DFT results

Task: estimate the PBE result for Ag3Cu3Ni2 [#187].
Answer: ΔH_f 0.27 eV/atom

Q: What does PBE give for a freestanding sheet of VSe2 (vanadium diselenide) (remark: doubtful)?
A: The DOS near E_F (about ±0.2 eV) is 0.496 states/eV per atom, the spin polarization near the Fermi level is -11.59 % and the largest local magnetic moment (spin contribution) is 0.685 μ_B.

Q: What does PBE give for AlLiO6Ti2 [#25] (6 GPa)?
A: The calculated bandgap energy is 1.71 eV.

Q: What does r2SCAN give for PtBi2 (platinum dibismuthide) [#157]?
A: The DOS near E_F (about ±0.2 eV) is 0.369 states/eV per atom.

Q: What does PBE+D3(BJ) give for MoS8SnW2 [#187]?
A: The V/N is 18.4 Å3/atom.

Q: What does PBEsol give for AuCd3 [#221] ((001) in-plane biaxial strain of +0.8%)?
A: The V/N is 19.2 Å3/atom.
As measured, unstrained AuCd3 (P63cm) has a volume of 20.38 Å³/atom (diffraction).

Task: estimate the r²SCAN+rVV10 result for Ba2AlTaO6 (barium aluminum tantalate) [#225].
Answer: bulk modulus B_0 183 GPa

Task: estimate the PBEsol result for rock-salt lanthanum monosulfide (0.5 GPa).
Answer: DOS near E_F (about ±0.2 eV) 0.536 states/eV per atom, mean Fermi velocity ⟨v_F⟩ 7.374 10⁵ m/s and melting point 2705 K
Measurements on LaS (Fm-3m) at ambient pressure find a melting point of 2300 °C.

Task: estimate the revPBE result for chalcopyrite lithium thioindate [#122].
Answer: hole effective mass (harmonic mean over directions) 0.642 mₑ

Q: What does PET-OMat-S (machine-learned potential) give for ZrTi3O8 [C222] (-1.5% biaxial strain in the (010) plane)?
A: The energy difference ΔE with respect to the unstrained lattice is 4.232 meV atom⁻¹ and the average in-plane stress (tensile positive) is -3.626 GPa.

Q: What does PBEsol give for GeO8PbSiZr [#3]?
A: The CBM effective mass is 0.36 mₑ.

Task: estimate the vdW-DF-C09 result for LiMo3S6 [#164].
Answer: calculated bandgap energy 0.00 eV

Task: estimate the PBE result for NdCuMnSn2 [P4/nmm].
Answer: V/N 21.9 Å3/atom

Task: estimate the PBE+D4 result for antifluorite lithium telluride [#225].
Answer: bulk modulus B_0 28 GPa

Task: estimate the r2SCAN result for AlInO3 [#194] ((10-10) in-plane biaxial strain of +2%).
Answer: CBM effective mass 0.29 mₑ

Q: What does r2SCAN give for Cl4Na2Ni [#141] (non-spin-polarized)?
A: The total energy minus that of the run with ferromagnetic starting moments is 731.6 meV per Ni atom.

Task: estimate the PBEsol result for L21 CuNi2Sn.
Answer: V/N 12.8 Å3/atom
In the lab, CuNi2Sn (Fm-3m) shows a volume of 13.05 Å³/atom (diffraction).

Task: estimate the MACE-MPA-0 (machine-learned potential) result for V4CN3 [Cmmm].
Answer: ΔH_f -0.91 eV/atom

Task: estimate the rigid-ion Morse (force field) result for MgCu2TiO4 [P-6m2].
Answer: bulk modulus B_0 153 GPa

Task: estimate the PBEsol result for Pr2PdO4 [I4/mmm] (on the lattice of Pr2CuO4).
Answer: average distance from each atom to its closest neighbor 2.151 Å and average of the 4 shortest interatomic distances from the Pd site 1.955 Å

Task: estimate the PBE+D3 result for MgSe2Zn [#186] ((0001) in-plane biaxial strain of +3.6%).
Answer: calculated smallest direct gap 1.391 eV

Q: What does RPBE+SOC give for GeSb [Fm-3m] (+3% biaxial strain in the (001) plane, other dimensions held) (remark: doubtful)?
A: The DOS at E_F is 0.570 states/eV per atom.

Task: estimate the MACE-MPA-0 (machine-learned potential) result for GaIn2Sb3 [#119] (remark: without LO-TO splitting).
Answer: highest Γ-point phonon frequency 188 cm⁻¹

Q: What does PBEsol give for marcasite-type chromium diantimonide?
A: The magnetic moment per atom is 0.67 μ_B/atom.
When CrSb2 (I4/mcm) is measured, the saturation moment per atom is 0.4 μB (saturation moment).

Task: estimate the PBE result for HfSi3O8 [C2].
Answer: shortest Hf–X distance (X in the first shell) 1.936 Å and longest center-to-vertex distance in the Hf coordination polyhedron 1.943 Å

Task: estimate the PBEsol result for CdN2Si [#160] ((0001) plane strained biaxially by +1%, remaining dimensions unchanged) (remark: without LO-TO splitting).
Answer: highest Γ-point phonon frequency 1046 cm⁻¹

Task: estimate the PBEsol result for Ge7Sn [#156] ((0001) in-plane biaxial strain of -1.5%) (remark: doubtful).
Answer: energy difference ΔE with respect to the unstrained lattice 5.567 meV atom⁻¹

Task: estimate the PET-OMAD-S+D3(BJ) (machine-learned potential) result for Ca3Cl3P [#221] (+3.6% shear deformation between [110] and [001]).
Answer: energy difference ΔE with respect to the unstrained lattice 2.179 meV atom⁻¹ and τ_shear 0.791 GPa

Task: estimate the PBEsol result for Cd3Se4Zn [#215].
Answer: bulk modulus B_0 55 GPa

Q: What does CHGNet 0.3.0 (machine-learned potential) give for AsBrNaY [#123] (remark: without LO-TO splitting)?
A: The highest Γ-point phonon frequency is 133 cm⁻¹.

Task: estimate the PET-OMat-S (machine-learned potential) result for Co2GeNi2Si [#156].
Answer: bulk modulus B_0 199 GPa

Task: estimate the PBEsol result for GeHfO8Si2 [#6] (remark: without LO-TO splitting).
Answer: highest Γ-point phonon frequency 1074 cm⁻¹